Formula & Space group & Functional & Result & observed \\
\hline
Cs2Sn2IBr5 & Pmc21 & HSE & computed E$_{g}$^dir 1.13 eV & Cs2Sn2IBr5 (alloy, Pm-3m): band gap = 1.71 eV (diffuse reflectance) \\
Cl6 K1 Os1 & I-4, No. 82 & r²SCAN & volume 29.5 Å^3/atom & - \\